Computed values

DD-RSH-CAM with spin-orbit coupling predicts that alpha-Bi2O3 (P21/c) has a calculated lowest direct band-to-band transition energy minus band gap in DD-RSH-CAM of 0.18 eV.
r2SCAN+rVV10, with faces that a learned potential relaxed and DFT didn't predicts that Cd₁₇Te₂ (P321) has an E_f (5 nm NP, from slabs relaxed by MLIP, not DFT) of 0.047 eV/atom.
DFT (r2SCAN) predicts that CoBO3 (R-3c) has a formation energy from the elements of -1.89 eV/atom.
As measured, PtO2 (P-3m1) has a band gap of 1.3 eV (film, optical). hybrid DFT (HSE06) predicts that α-PtO2 (P-3m1) has a calculated electronic band gap of 2.97 eV.
DFT (r2SCAN) predicts that Y₂ThRu (010) (Pnma) (remark: on (010), next to Y) has a dissociative adsorption barrier of gas-phase CH₄ (r2SCAN) of 0.49 eV, a r2SCAN activation energy for dissociation of adsorbed CH₄ of 0.64 eV and an E_TS(CH₄ dissociation, r²SCAN) of 0.49 eV.
the study of doping limits (r2SCAN+rVV10, against HSE06's band edges) gives ZnIn10Al8SiP20 (P1) a p-type doping limit above the VBM of 0.80 eV, a CBM energy minus n-type Fermi-level pinning energy of 0.77 eV and a lower of the two doping limits, each measured into the gap from its band edge of 0.77 eV.
DFT (r2SCAN) gives Sc₄IrGa₁₂ (Im3̄m) a crystal density of 6.97 g/cc, a formation energy ΔE_cp relative to the most competing phases of 14 meV per atom, a cohesion energy of 3.93 eV/atom and a DOS at the Fermi level of 0.27 per eV per atom.
r2SCAN+rVV10 predicts that HgZn₆O₇ (112̄0) (P6₃) has a semilocal IP of 6.11 eV and an E_vac − E_CBM (semilocal DFT) of 5.65 eV.
r2SCAN+rVV10 gives CsBa₆Ru₂Ir₃O₁₈ (C2/m) a crystal density of 7.11 g/cc, a formation energy ΔE_cp relative to the most competing phases of 40 meV per atom and a cohesion energy of 5.36 eV/atom.
hybrid DFT (HSE06) gives Ba₂AlTaO₆ (P3̄m1) a calculated electronic band gap of 4.94 eV.
r2SCAN+rVV10 gives GaAl₂Se₂S₂ (P3̄m1) a cell volume per atom of 22.1 Å^3/atom.
DFT (r2SCAN) predicts that W₃ReSi₈ (P4/mmm) has a formation energy from the elements of -0.29 eV/atom.
DFT (r2SCAN) gives Os₅B₆ (P6₃/mmc) a cell volume per atom of 10.0 Å^3/atom.
DFT (r2SCAN) predicts that In₂Al₅N₄ (R3m) has a cell volume per atom of 14.1 Å^3/atom.
DFT (r2SCAN) gives Cr₂Ta₂S₇ (32̄1̄2) (P3) a surface energy γ of 0.56 J/m².
DFT (r2SCAN) gives NbOsBe₂ (Fm3̄m) a crystal density of 10.52 g/cc, a formation energy ΔE_cp relative to the most competing phases of 356 meV per atom, a cohesion energy of 5.66 eV/atom and a DOS at the Fermi level of 0.29 per eV per atom.